Formula & Symmetry & Case & Method & Calculated band gap Eg [eV] & expt. \\
\hline
InAlPSb & P3m1 & (11-20) surface, 6.4 Å film & r2SCAN+D3(BJ) & 0.52 & - \\
sulphur & P3₁21 & - & PBEsol+D3 & 1.64 & S (Fddd): band gap = 2.65 eV (direct) \\
FeAsS & P21/c & - & PBEsol & 0.76 & band gap = 0.78 eV \\
manganese monophosphide(001) & Pnma & 5.8 Å thick film & r2SCAN & 0.00 & bulk MnP (Pnma): band gap = 0 eV (a metal, no gap) \\
PtAuSn₈(010) & C222 & 11.8 Å thick film & r2SCAN & 0.00 & - \\
ordered NbAs₀.₂₅P₀.₇₅ & Cm & - & LAK & 0.00 & - \\
Cu₂ScInW₄O₁₆ & C2 & - & r2SCAN & 0.89 & - \\
cerussite (lead(II) carbonate) & Pnma & (010) slab, 10.5 Å thick film & PBEsol & 3.37 & bulk PbCO3 (Pnma): band gap = 4.4 eV \\
SnSSe & Cm & - & PBE+D3(BJ) & 0.67 & SnSSe (alloy, P-3m1): band gap = 1.59 eV (nanostructure, diffuse reflectance) \\
HfZrTi2O8 & Pm & - & LDA+U & 3.73 & - \\
yttrium monoaluminate(11-20) & R-3c & 5.3 Å thick film & HSE06@PBE & 5.66 & - \\
CaBi₂ & Cmcm & - & PBE+D3(BJ) & 0.00 & band gap = 0 eV (a metal, no gap) \\